crystal	space group	functional	result	experiment
Nb3Sn2 intermetallic	P4/mbm	r2SCAN	density 8.646 g/cm³; mean distance to the nearest neighbour 2.776 Å; lattice constant a 7.315 Å; lattice constant c 3.705 Å; mean distance from the Sn site to its 9 nearest neighbours 2.846 Å	-
Ca3Mg2Au2P4	P-3m1	r2SCAN	density 4.890 g/cm³; mean distance to the nearest neighbour 2.665 Å; lattice constant a 4.250 Å; lattice constant c 14.91 Å; mean distance from the Au site to its 3 nearest neighbours 2.454 Å	-
Hf5Ga3	P63/mcm	r2SCAN	density 11.80 g/cm³; mean distance to the nearest neighbour 2.751 Å; lattice constant a 7.943 Å; lattice constant c 5.674 Å; mean distance from the Hf site to its first shell of neighbours 2.813 Å	a = 7.96, c = 5.678 Å (powder X-ray diffraction)
niobium cobalt nickel silicide NbCoNi2Si5	Imm2	r2SCAN	density 5.553 g/cm³; mean distance to the nearest neighbour 2.337 Å; lattice constant a 3.840 Å; lattice constant b 3.847 Å; lattice constant c 16.58 Å; mean distance from the Nb site to its 10 nearest neighbours 2.614 Å	-
SiPH6F	R3m	HSE06+D3	density 1.086 g/cm³; mean distance to the nearest neighbour 1.482 Å; lattice constant a 5.114 Å; lattice constant c 17.03 Å; mean distance from the P site to its 3 nearest neighbours 1.457 Å	-
PbZn4Te5	R-3m	r2SCAN	density 7.220 g/cm³; mean distance to the nearest neighbour 2.901 Å; lattice constant a 4.141 Å; lattice constant c 51.42 Å; mean distance from the Pb site to its 6 nearest neighbours 3.182 Å	-
Cr3Au intermetallic	Pm-3n	r2SCAN	density 11.40 g/cm³; mean distance to the nearest neighbour 2.411 Å; lattice constant a 4.684 Å; mean distance from the Cr site to its 14 nearest neighbours 2.722 Å	-
Ir4CuNi3 intermetallic	Amm2	r2SCAN	density 16.44 g/cm³; mean distance to the nearest neighbour 2.566 Å	-